GGA-PBEsol gives LuAgS₂ (space group I4₁md, No. 109) a CBM effective mass of 0.24 m_0.
HSE predicts that Mg₂PbZn₂Te₅ (space group I4̄m2, No. 119) (constrained to the Mg₂CdZn₂Te₅ lattice) has an average distance from each atom to its closest neighbor of 2.706 Å and a Pb-site bond length averaged over the 4 nearest neighbours of 3.064 Å.
MACE-MPA-0 (machine-learned potential) predicts that Ca₂Mg₂SiGe (space group P2₁/m, No. 11) has an energy relative to the ordered Pmc21 structure of 0.420 meV atom⁻¹.
HSE gives dizirconium silicide (space group I4/mmm, No. 139) a computed E_g of 0.00 eV. Measurements on Zr2Si (tetragonal, I4/mcm) find a band gap of 0 eV (metallic, no gap).
HSEsol gives CSe2 (space group P42/mnm) (+0.75% shear strain between [110] and [001]) a computed E_g of 3.21 eV.
GGA-PBEsol gives K₂Mn₂STeSe (space group Cm, No. 8) a maximum spin magnetic moment on a single atom of 4.241 μ_B.
r²SCAN predicts that ZrNi₂ (space group Fd3̄m, No. 227) has a computed E_g of 0.00 eV.
r2SCAN-L predicts that Ge₃Se₂S (space group Amm2, No. 38) (remark: doubtful: it includes the strain energy of another functional's geometry) has a ΔH_f of -0.15 eV per atom.
MS-PBEl gives In₃GaTeS₃ (space group Pm, No. 6) ((001)-plane biaxial strain: -1%) a computed E_g of 1.14 eV.
r²SCAN gives MgTi₃Ni₄ (space group R3̄m, No. 166) a ρ_calc of 6.200 g/cm3, an average distance from each atom to its closest neighbor of 2.498 Å, a lattice constant a of 4.230 Å, a unit-cell parameter c of 20.88 Å and a Ni-site bond length averaged over the 14 nearest neighbours of 2.775 Å.
PET-OMat-S (machine-learned potential) predicts that NiIn₄ (space group Im3̄m, No. 229) has a min. optical phonon freq. at Γ (imag. as negative) of -43.81 1/cm.
M08-SO gives ilmenite-type calcium metastannate (+0.75% shear deformation between [11̄00] and [112̄0]) a computed E_g of 7.43 eV. Measurements on unstrained CaSnO3 (R-3) find a band gap of 4.4 eV (powder, optical absorption).
HSE predicts that HfC₁₂ (space group Fm3̄m, No. 225) (remark: doubtful: it includes the strain energy of another functional's geometry) has a ΔH_f of 2.42 eV per atom.
PET-OMat-S (machine-learned potential) gives Fe₆PtNi₂ (space group P3̄m1, No. 164) a ΔH_f of 0.04 eV per atom.
EAM (force field) predicts that Co5Ni3 (space group I-4m2) has a K_0 of 179 GPa.
r²SCAN gives HfW₂N (space group P4/nmm, No. 129) (constrained to the HfTa₂N lattice) a single-crystal elastic constant C33 of 367.2 GPa, a single-crystal elastic constant C44 of 100.4 GPa, a VRH Poisson's ratio of 0.272, a polycrystalline longitudinal sound velocity of 4.736 km s⁻¹, a polycrystalline transverse sound velocity of 2.652 km s⁻¹ and a Debye temperature derived from elastic moduli of 355.5 K.